Computed values

a learned potential, quasi-harmonic to first order, on a structure that the potential relaxed and DFT didn't predicts that ErGa3Mg (space group Imma) has a mean linear thermal expansivity at 300 K calculated with a machine-learned force field (MLFF) of 16.7 ppm/°C, a MLIP-predicted mode-averaged Gruneisen parameter at T = 300 K of 1.66, a thermal pressure coefficient at 300 K from a machine-learning potential of 3.44 MPa/K, an a-axis CTE at 300 K (MLIP) of 12.9 ppm/°C, a linear thermal expansion coefficient along the b axis at 300 K from a machine-learned potential of 20.7 ppm/°C and a coefficient of linear thermal expansion parallel to c at 300 K (machine learning force field) of 16.5 ppm/°C.
DFT (PBE) predicts that rock-salt HMo has a net spin moment of 0.00 μ_B/atom.
In the lab, LiCrO2 (R-3m) shows a bulk modulus of 161 GPa. a learned potential, Reuss's bound at 300 K, on a structure that the potential relaxed and DFT didn't predicts that O3-lithium chromium oxide has a Reuss-averaged bulk modulus B_R at 300 K (ML potential) of 128.2 GPa.
r2SCAN meta-GGA gives HfAu2 (space group I4/mmm) (remark: the magnetic order is undecided) a largest local moment of 0.09 μ_B, a volume magnetization μ_0M of 0.04 T, a magnitude of the spin polarisation P at the Fermi energy of 27 % and an E(lowest non-FM order) − E(FM) of 4 meV per magnetic atom.
r2SCAN meta-GGA predicts that S4Sr3Y (space group R-3m) has a computed energy gap of 0.00 eV.
HSE06 hybrid DFT gives LuNbO6Ti (space group R3) a net spin moment of 0.00 μ_B/atom.
r2SCAN meta-GGA gives OPYZn (space group R-3m) a mass density of 5.09 g/cm^3 and a signed distance to the hull of all other phases (positive above) of -38 meV atom⁻¹.
In the lab, ScBO3 (R-3c) shows a refractive index of 1.78 (at 589 nm, least principal value, handbook value in mineralogists' notation). r2SCAN, of the electrons alone, at long wavelengths predicts that calcite-type scandium borate has a RI of 1.904 and a Δn of 0.083.
r2SCAN meta-GGA gives BaCaNb4O8 (space group P21/m) (gap: HSE06, wavelength: 589, thickness: 500) a computed E_P at the smallest direct gap of 0.27 eV.
r2SCAN meta-GGA predicts that Li4Mg2Pd3Si3 (space group P3m1) has a computed energy gap of 0.00 eV.
r2SCAN meta-GGA predicts that AlPS4Zn4 (space group Imm2) has a volume of 19.7 Å³ per atom.
r2SCAN+rVV10 predicts that cubic antiperovskite Mg3NSb has a maximum eigenvalue of the hole effective-mass tensor of 0.37 m0, a VB1–VB2 splitting at the VBM of 0.00 eV, a closest approach in energy of the next band to the lowest conduction band in the vicinity of the CBM of 1.57 eV, a minimum splitting between the top two valence bands near the VBM of 0.00 eV and a limited DOS effective mass of electrons of 0.50 m0.
DD-r2SCANH with spin-orbit coupling predicts that Rb5LaO4 (space group Pmmn) has a DD-r2SCANH minimum direct gap minus fundamental gap of 0.00 eV.
r2SCAN, harmonic predicts that calcium chloride (CaCl2) (space group Fd-3m) has a lowest zone-centre optical mode frequency calculated with r2SCAN (negative if imaginary) of 38 cm^-1, a r2SCAN frequency of the highest-lying Γ phonon before the LO-TO correction of 291 cm^-1, a lowest r2SCAN phonon frequency at zone-boundary points q = G/2 (negative if imaginary) of 21 cm^-1, a r²SCAN minimum phonon frequency (negative if imaginary, otherwise set to 0) of 0 cm^-1, a highest frequency in the r²SCAN phonon dispersion of 305 cm^-1 and an average phonon frequency (r2SCAN) of 164 cm^-1.
isotropic Eliashberg theory in r2SCAN gives Zr5NiSb3 (space group P63/mcm) an isotropic Eliashberg T_c (r2SCAN) of 0.8 K.
r2SCAN, of the electrons alone, at long wavelengths gives O12OsRb2Re2 (space group I41/a) a RI of 1.563 and a Δn of 0.042.